DFT results

Within a search for surface states (r2SCAN), BaWO4 (space group P21/c) is found to have a theoretical intrusion of empty surface bands into the bulk gap of 0.08 eV, a theoretical extent of occupied surface states into the band gap of 0.00 eV and a theoretical energy range of the band gap covered by surface states of 0.08 eV. Cu$_{4}$CaO$_{5}$ (space group Pmmn) was studied in r2SCAN+U+rVV10, where its compression modulus equals 90 GPa. Within r²SCAN, Pt8Ga (space group I4/mmm) is found to have an E$_{form}$ of -0.20 eV per atom. A (100) slab of AuCs$_{2}$H$_{2}$ (space group P2$_{1}$/m) was studied in r2SCAN+rVV10, where its specific surface energy equals 0.24 J/m2. Within r²SCAN, SnGa$_{3}$ZnNi$_{3}$ (space group R$\bar{3}$m) is found to have a shear modulus of elasticity of 52 GPa and an elastic modulus of 138 GPa. Within r2SCAN+rVV10, AcB$_{3}$O$_{6}$ (space group R$\bar{3}$c) is found to have a compression modulus of 83 GPa. As measured, PdSn4 (Ccce) has a bulk modulus of 89 GPa (powder). PdSn4 (space group P3121) was studied in r²SCAN, where its compression modulus equals 67 GPa. Interstitial He in Sc3V6C8 (space group R-3) was studied in r²SCAN, where its binding energy of an extra helium atom to the host lattice equals -1.69 eV, its excess volume of the cell with one added He atom over the pristine cell equals 5.9 Å3 and its ΔM$_{tot}$ of the cell on adding one He atom equals 0.00 Bohr magnetons. In$_{31}$AuP$_{31}$I (space group R3m) was studied in HSE06, where its theoretical electronic band gap equals 1.01 eV. Sn$_{2}$LiTe$_{3}$ (space group P$\bar{3}$m1) was studied in r2SCAN+rVV10, where its compression modulus equals 39 GPa. In the lab, AlN (P63mc) shows an ionisation energy of 9.5 eV (air-exposed epitaxial film, unchanged after sputter and anneal, synchrotron ARUPS). In the lab, AlN (wurtzite, P63mc) shows an electron affinity of 1.9 eV (298 K). The (100) surface of AlN (space group Fm-3m) (against: Si) was studied in HSE06, as a correction to r2SCAN+rVV10, where its IP (HSE06) equals 5.24 eV and its depth of the HSE06 conduction band minimum below the vacuum level equals -0.92 eV. Ti$_{3}$Sc$_{3}$N$_{5}$ (space group Cm) was studied in r²SCAN, where its theoretical density equals 4.64 g/cm3, its decomposition energy ΔE$_{d}$ (compound minus competing phases) equals 43 meV/atom, its cohesive energy (E$_{coh}$) equals 6.46 eV per atom and its density of states at the Fermi energy equals 0.38 per eV per atom. The (0001) surface of KLa3Te4 (space group R-3m) was studied in r2SCAN+rVV10, where its specific surface energy equals 0.48 J/m2. The (10-14) surface of Pd4Sb (space group R-3m) was studied in r²SCAN, where its specific surface energy equals 1.23 J/m2. Within r2SCAN+rVV10, Pr$_{2}$CCl$_{2}$ (space group R$\bar{3}$m) is found to have an interlayer sliding barrier of 1.21 meV/Å^2 and an interlayer slip barrier (harder-to-shear interface if there are two) of 1.21 meV/Å^2. Within r²SCAN, HfCaN$_{2}$ (space group R$\bar{3}$m) is found to have an E$_{form}$ of -1.82 eV per atom. A N-on-O substitution (N$_{\mathrm{O}}$) in Ca$_{3}$BO$_{3}$P (space group P6$_{3}$/mmc) was studied in the study of a defect (r2SCAN, against HSE06's band edges, with one trapped carrier's self-interaction removed), where its ΔH$_{f}$ of the defect at E$_{F}$ = E$_{VBM}$ + E$_{g}$/2 in its most favorable growth limit equals 1.66 eV. Within r2SCAN+rVV10, B$_{2}$TeF$_{6}$ (space group P2$_{1}$) is found to have a compression modulus of 7 GPa. Within r²SCAN, TiWC2 (space group P4/mmm) is found to have a magnetization M of 0.00 μ_B/atom. A (20$\bar{1}$) slab of BePt$_{4}$Ge$_{2}$Si (space group P2$_{1}$) was studied in PBEsol, where its specific surface energy equals 1.45 J/m2. Within r2SCAN+rVV10, a (01$\bar{1}$2) slab of TlIn$_{3}$B$_{4}$O$_{12}$ (space group R$\bar{3}$c) (atoms: as cut) is found to have a semilocal ionisation potential IP = E$_{vac}$ − E$_{V}$ of 7.17 eV and a CBM depth below vacuum (semi-local functional) of 4.43 eV. ZnCdAs$_{4}$ (space group P2$_{1}$/c) was studied in HSE06, where its magnetization M equals 0.00 μ_B/atom. Within PBEsol, a (0001) slab of Pd$_{2}$Rh$_{4}$Co (space group R$\bar{3}$m) is found to have a workfunction of 5.21 eV. Tl3PS4 (space group Pnma) was studied in r2SCAN+rVV10, where its shear modulus of elasticity equals 6 GPa and its elastic modulus equals 16 GPa. Within r²SCAN, TaScC (space group R$\bar{3}$m) is found to have a compression modulus of 144 GPa. Tl$_{3}$KCl$_{4}$ (space group Im$\bar{3}$m) was studied in r2SCAN+rVV10, where its magnetization M equals 0.00 μ_B/atom. GaFe$_{3}$Ge$_{2}$ (space group P6/mmm) was studied in r²SCAN, where its E$_{form}$ equals -0.08 eV per atom. The (001) surface of Ni4Ga4Sn (space group P4/nmm) (no spin) was studied in r²SCAN, where its specific surface energy equals 0.77 J/m2. Within r²SCAN, Zr$_{6}$NaC$_{2}$ (space group P$\bar{3}$m1) is found to have a theoretical density of 5.37 g/cm3, a decomposition energy ΔE$_{d}$ (compound minus competing phases) of 66 meV/atom, a cohesive energy (E$_{coh}$) of 6.03 eV per atom and a density of states at the Fermi energy of 0.47 per eV per atom. A (010) slab of cobalt monoboride (CoB) (space group Cmcm) (slab: large) was studied in r²SCAN, where its energy of fluorine adsorption with the regularized-restored SCAN (r²SCAN) functional equals -0.12 eV. Within r2SCAN+rVV10, 2H-barium nickelate (space group P6$_{3}$/mmc) is found to have a theoretical density of 6.24 g/cm3, a decomposition energy ΔE$_{d}$ (compound minus competing phases) of -112 meV/atom and a cohesive energy (E$_{coh}$) of 5.16 eV per atom. Within r²SCAN, Nb$_{4}$KSi$_{8}$N$_{16}$ (space group P$\bar{6}$m2) is found to have a compression modulus of 94 GPa.